First-principles data

cubic STO by PBEsol → V/N 12 Å³/atom [experiment: volume 11.91 Å³/atom (diffraction)]
Zr2CN (P-6m2), 2/2 SL by PET-OMAD-S (machine-learned potential) → V/N 12 Å³/atom
CuAgPdSn (P2_1), 2/2 SL by PBEsol → V/N 16 Å³/atom
Mn3Cu3Sn2 (P-6m2), 1 + 1 superlattice by MACE-MPA-0 (machine-learned potential) → V/N 15 Å³/atom
AlInGa2As4 (P-4m2), 2/2 SL by PBEsol → V/N 24 Å³/atom
Pd2Cu2InSnBi2 (P3m1), 1 + 1 superlattice by optB88-vdW → V/N 22 Å³/atom
Sc2In2AlGaN6 (Cm), 2/2 SL by PET-OMat-S (machine-learned potential) → V/N 14 Å³/atom
Sc2PBi (R-3m) by PBEsol → V/N 22 Å³/atom
In2AlGaO6 (P-3m1), 2/2 SL by SevenNet-l3i5+D3(BJ) (machine-learned potential) → V/N 11 Å³/atom
AlGaPAs (P-4m2), 2 + 2 superlattice by MACE-MPA-0 (machine-learned potential) → V/N 22 Å³/atom
wurtzite aluminum antimonide by MACE-MPA-0 (machine-learned potential) → V/N 30 Å³/atom [experiment: AlSb (F-43m): volume 28.86 Å³/atom (diffraction)]
BaSrPt2As2 (P-6m2), 4 + 4 superlattice by LDA → V/N 24 Å³/atom
Pd2SiGe (Pmc2_1), 3/3 SL by PBEsol → V/N 15 Å³/atom
TaWMo (Fmm2) by LDA → V/N 16 Å³/atom
1T-nickel ditelluride by MACE-MPA-0 (machine-learned potential) → V/N 23 Å³/atom [experiment: volume 22.94 Å³/atom (diffraction)]
PbSnSeTe (P4/mmm) by SevenNet-l3i5 (machine-learned potential) → V/N 32 Å³/atom
In2PAs (P-4m2) by PET-OMat-S (machine-learned potential) → V/N 28 Å³/atom
CuPt-ordered InAlP2 (R3m) by GFN1-xTB (tight binding) → V/N 24 Å³/atom
TaNbW2Mo2 (Amm2), 1/1 SL by SevenNet-l3i5 (machine-learned potential) → V/N 17 Å³/atom
MnFeS2O8 (C2/m), 1/1 SL by PBE+U → V/N 12 Å³/atom
CoPtSi2 (P4mm) by PBEsol → V/N 13 Å³/atom
CuPt-ordered InGaP2 (R3m) by PBE → V/N 24 Å³/atom
Ni2Pt2GeSi3 (Pm), 2/2 SL by MACE-MPA-0 (machine-learned potential) → V/N 14 Å³/atom
CdZnTe2 (P3m1) by PBEsol → V/N 31 Å³/atom
TaNbGa6 (Cmme), 2/2 SL by PET-OMat-S (machine-learned potential) → V/N 16 Å³/atom
Ag (Fm-3m) by PW91 → V/N 18 Å³/atom [experiment: volume 17.06 Å³/atom (diffraction)]
YTaGe2 (Pmc2_1) by r2SCAN → V/N 19 Å³/atom
Sn2Ge2S4Se3Te (P3m1), 2/2 SL by LDA → V/N 22 Å³/atom
LaThZn4 (Pmmm), 1/1 SL by PBEsol → V/N 21 Å³/atom
NaAgCl2 (P4/nmm), 2/2 SL by r2SCAN → V/N 22 Å³/atom
Ni4SiGe3 (Pm) by r2SCAN → V/N 13 Å³/atom
Fe2Co2PdPtNi2 (Pmmm), 1/1 SL by EAM (force field) → V/N 12 Å³/atom